Calculated properties

1. In2NP (#160): PBE lattice parameter a 3.875 Å, cell length c 38.52 Å
2. AuCuSn2 (#58): PBE lattice parameter a 5.344 Å, b 7.390 Å, cell length c 4.385 Å, density 9.549 g/cm3, mean nearest-neighbor separation 2.723 Å, shortest interatomic distance 2.672 Å
3. Ga3AsSb2 (#156), Sn_Sb (site 1 of 2), substitution level 1/8: PBE lattice parameter a 4.277 Å, cell length c 10.57 Å, ⟨d_NN⟩ (dopant site, 4-fold coordination) 2.636 Å, relative change in volume per atom -0.060 %
4. In2Ga8As5Sb5 (#1): PBEsol lattice parameter a 4.223 Å, b 7.341 Å, cell length c 17.40 Å
5. Li2Mg3As2S (#123): PBE lattice parameter a 3.862 Å, cell length c 9.749 Å
6. cubic Ag2O (#224): PBEsol lattice parameter a 4.704 Å, density 7.394 g/cm3, mean nearest-neighbor separation 2.037 Å, shortest interatomic distance 2.037 Å; vs experiment: a = 4.73 Å (cuprite type), density = 7200 kg/m³
7. Pb3ZrTi2O9 (#8), Cl_O (site 3 of 6), substitution level 1/18: LDA lattice parameter a 10.07 Å, b 5.571 Å, cell length c 7.040 Å, ⟨d_NN⟩ (dopant site, 2-fold coordination) 2.547 Å, relative change in volume per atom 3.662 %
8. K2Pt4Se3S3 (#8): PBE lattice parameter a 12.73 Å, b 7.340 Å, cell length c 7.765 Å
9. ZrMoN2 (P-6m2): PBEsol lattice parameter a 3.623 Å, cell length c 4.419 Å
10. Bi2Sb2Se3Te3 (Cm): PBE+D3(BJ) lattice parameter a 19.59 Å, b 4.207 Å, cell length c 7.282 Å, density 7.146 g/cm3, mean nearest-neighbor separation 2.938 Å, conventional unit-cell parameter β 97.15 °
11. SrAuSi3 (#107), Ag_Au, substitution level 1/5: r2SCAN lattice parameter a 4.431 Å, cell length c 9.930 Å, ⟨d_NN⟩ (dopant site, 5-fold coordination) 2.559 Å, relative change in volume per atom 0.342 %
12. W4S7Se (P3m1): r2SCAN+D3(BJ) lattice parameter a 3.184 Å, cell length c 24.96 Å
13. L12 FeNi3 (#221): PBEsol lattice parameter a 3.487 Å, density 9.084 g/cm3, mean nearest-neighbor separation 2.466 Å, average distance between Ni and its 12 nearest neighbours 2.466 Å; vs experiment: a = 3.552 Å (ordered Cu3Au type)
14. W2MoSi6 (#21), Ta_Mo, substitution level 1/4: r2SCAN lattice parameter a 4.608 Å, b 7.973 Å, cell length c 6.579 Å, ⟨d_NN⟩ (dopant site, 10-fold coordination) 2.632 Å, relative change in volume per atom 0.625 %
15. B11 ZrAg (#129): r2SCAN lattice parameter a 3.482 Å, cell length c 6.600 Å; vs experiment: a = 3.468, c = 6.603 Å (diffraction)
16. MoWS2Te2 (#156): PBE+D3(BJ) lattice parameter a 3.318 Å, cell length c 25.78 Å
17. In5N2P3 (Cm), Ru substituting for In (site 4 of 5), 1 in 15: r2SCAN lattice parameter a 6.757 Å, b 3.901 Å, cell length c 16.14 Å, average distance from the impurity site to its closest neighbour 1.842 Å, relative change in volume per atom -1.857 %
18. Sc3In2GaN6 (#12): PBEsol lattice parameter a 5.553 Å, b 9.625 Å, cell length c 5.417 Å, density 6.322 g/cm3, mean nearest-neighbor separation 2.212 Å, conventional unit-cell parameter β 109.9 °
19. SnGeSi6 (P-42m), B substituting for Ge, 1 in 4: PBE lattice parameter a 5.586 Å, cell length c 5.579 Å, ⟨d_NN⟩ (dopant site, 4-fold coordination) 2.089 Å, relative change in volume per atom -3.369 %
20. ordered Hf0.2Zr0.8 (#187), Y_Hf, Y doping level: 16.7%: r2SCAN lattice parameter a 3.252 Å, cell length c 25.69 Å, ⟨d_NN⟩ (dopant site, 12-fold coordination) 3.267 Å, relative change in volume per atom 1.119 %
21. ordered W0.25Mo0.75S2 (#25), P_S (site 3 of 4), substitution level 1/16: PBE+D3(BJ) lattice parameter a 3.163 Å, b 11.89 Å, cell length c 5.475 Å, ⟨d_NN⟩ (dopant site, 3-fold coordination) 2.416 Å, relative change in volume per atom -1.083 %
22. InN (F-43m): PBEsol lattice parameter a 4.989 Å; vs experiment: a = 4.98 Å (cubic, 300 K)
23. PbBrI (R3m): rev-vdW-DF2 lattice parameter a 4.502 Å, cell length c 20.14 Å, density 5.834 g/cm3, mean nearest-neighbor separation 3.126 Å, average spacing between neighboring layers 6.714 Å
24. HfZrTiSe6 (#146): PBE+D3(BJ) lattice parameter a 6.324 Å, cell length c 17.95 Å, density 6.342 g/cm3, mean nearest-neighbor separation 2.597 Å, average spacing between neighboring layers 5.984 Å
25. Cs2PtCl6 (Fm-3m): PBE lattice parameter a 10.60 Å; vs experiment: a = 10.2 Å (K2PtCl6 type)
26. CdGeN2 (#160), In_Cd, substitution level 1/7: PBE lattice parameter a 3.381 Å, cell length c 17.21 Å, ⟨d_NN⟩ (dopant site, 4-fold coordination) 2.150 Å, relative change in volume per atom 0.774 %
27. SnSi3CGe3 (#25): r2SCAN lattice parameter a 3.756 Å, b 7.708 Å, cell length c 5.348 Å
28. wurtzite AlSb, Ge_Al, Ge doping level: 12.5%: PBE lattice parameter a 4.416 Å, cell length c 7.224 Å, ⟨d_NN⟩ (dopant site, 4-fold coordination) 2.766 Å, relative change in volume per atom 0.804 %
29. wurtzite CdTe (#186): PBE lattice parameter a 4.675 Å, cell length c 7.665 Å, density 5.494 g/cm3, mean nearest-neighbor separation 2.865 Å, shortest interatomic distance 2.865 Å; vs experiment: a = 4.57, c = 7.47 Å (wurtzite, 298 K), density = 5.9 g/cm³ (wurtzite, 300 K)
30. beta-Ag2Se, Pb_Ag (10-fold site), substitution level 1/16: r2SCAN lattice parameter a 4.447 Å, b 7.145 Å, cell length c 7.931 Å, ⟨d_NN⟩ (dopant site, 10-fold coordination) 3.217 Å, relative change in volume per atom 4.086 %
31. ordered ZnS0.8Se0.2 (#160): PBEsol lattice parameter a 3.827 Å, cell length c 47.01 Å, density 4.463 g/cm3, mean nearest-neighbor separation 2.331 Å, shortest interatomic distance 2.312 Å
32. ordered Ga0.75Al0.25P (#115): PBE lattice parameter a 3.898 Å, cell length c 10.99 Å